LDA predicts that layered hexagonal (held flat) ZnO with Se on 4.17% of the anion sites (stress-free, Zn48O46Se2 cell) (remark: not checked against measurements) has a lattice constant a of 3.387 Å and a lattice constant c of 4.537 Å.
r²SCAN predicts that zinc blende Al0.67Sc0.33N with C on 2.08% of the anion sites and O on 2.08% of the anion sites (stress-free, one quasi-random Al32Sc16CN46O cell) (remark: not checked against measurements) has a lattice constant a of 4.540 Å.
r²SCAN predicts that layered hexagonal (held flat) ZnO with Be on 25% of the cation sites (clamped to the wurtzite phase's (0001) plane at -2% biaxial strain, one quasi-random Zn36Be12O48 cell) (remark: not checked against measurements) has a lattice constant a of 3.036 Å and a lattice constant c of 5.514 Å.
PBEsol gives OsSc₃C₄ (Immm, #71) (remark: the lattice has imaginary phonons at 295 K in one or more functionals) a lattice constant a of 3.3064 Å, a lattice constant b of 4.4512 Å and a lattice constant c of 12.2589 Å. In the lab, OsSc3C4 (Immm) shows a = 3.328, b = 4.48, c = 12.359 Å (powder X-ray diffraction, on the paper's own axes).
LDA gives polar orthorhombic (Pca21) ZrO₂ with Mg on 6.25% of the cation sites and Nb on 12.5% of the cation sites (stress-free, one quasi-random Zr26Nb4Mg2O64 cell) (remark: not checked against measurements) a lattice constant a of 5.194 Å, a lattice constant b of 4.984 Å and a lattice constant c of 5.009 Å.
LDA predicts that rock salt AlN with Mg on 37.5% of the cation sites and W on 12.5% of the cation sites (stress-free, one quasi-random Al24Mg18W6N48 cell) (remark: not checked against measurements) has a lattice constant a of 4.162 Å.
LDA predicts that B1-phase AlN with Li occupying 8.33% and Ti occupying 16.7% of cation sites (stress-free, one quasi-random Al36Ti8Li4N48 cell) (remark: not checked against measurements) has a lattice constant a of 4.056 Å.
LDA predicts that rock salt Al0.75Sc0.25N with C on 2.08% of the anion sites and O on 2.08% of the anion sites (stress-free, one quasi-random Al36Sc12CN46O cell) (remark: not checked against measurements) has a lattice constant a of 4.141 Å.
r2SCAN+rVV10 predicts that zinc blende AlN with Ti on 8.33% of the cation sites and C on 8.33% of the anion sites (stress-free, one quasi-random Al44Ti4C4N44 cell) (remark: not checked against measurements) has a lattice constant a of 4.400 Å.
LDA gives Pca2₁ HfO₂ with 12.5% Y on cation sites, compensated by vacancies on 3.12% of O sites ((001) film at -2% biaxial strain, one quasi-random Hf28Y4O62 cell) (remark: not checked against measurements) a lattice constant a of 5.084 Å, a lattice constant b of 4.916 Å and a lattice constant c of 5.135 Å.
LDA predicts that rutile TiO2 with 1 Mg for Ti and 1 O vacancy in 8 formula units (lowest arrangement found, (110) film clamped to the lattice of MoO2, space group P1, the ideal rutile cell's axes a ≤ b) (remark: not checked against measurements; for one orientation of the dopants; the film keeps a shear from its dopants' order) has a lattice constant a of 4.733 Å, a lattice constant b of 4.747 Å and a lattice constant c of 2.758 Å.
PBEsol gives rock salt Zn0.67Mg0.33O with Zr on 2.08% of the cation sites and compensating vacancies on 2.08% of the cation sites (stress-free, one quasi-random Zn30Mg16ZrO48 cell) (remark: not checked against measurements) a lattice constant a of 4.257 Å.
PBEsol predicts that zinc blende Zn₀.₆₇Mg₀.₃₃O doped with In on 12.5% of cation sites, charge-compensated by cation vacancies on 6.25% of cation sites (stress-free, one quasi-random Zn23Mg16In6O48 cell) (remark: not checked against measurements) has a lattice constant a of 4.582 Å.
r2SCAN+rVV10 gives perovskite BaZrO₃ with 1 Ba replaced by Na and 1 O by F in a supercell of 8 formula units (lowest arrangement found, stress-free, space group Amm2, pseudocubic axes a ≤ b ≤ c) (remark: not checked against measurements) a lattice constant a of 4.177 Å, a lattice constant b of 4.177 Å, a lattice constant c of 4.200 Å, a volume per formula unit of 73.29 Å³ and a mean bond angle at the anions that join octahedra of 172.8 degrees.
r²SCAN gives layered hexagonal (held flat) AlN with Si on 4.17% of the cation sites and C on 4.17% of the anion sites (stress-free, one quasi-random Al46Si2C2N46 cell) (remark: not checked against measurements) a lattice constant a of 3.287 Å and a lattice constant c of 4.161 Å.
r2SCAN+rVV10 gives anatase TiO2 with 1 Sc for Ti and 1 P for Ti in 16 formula units (lowest arrangement found, stress-free, space group P1, the ideal anatase cell's axes a ≤ b) (remark: not checked against measurements) a lattice constant a of 3.708 Å, a lattice constant b of 3.832 Å, a lattice constant c of 9.686 Å, a volume per formula unit of 34.41 Å³ and a largest deviation of a cell angle from 90° of 0.1 degrees.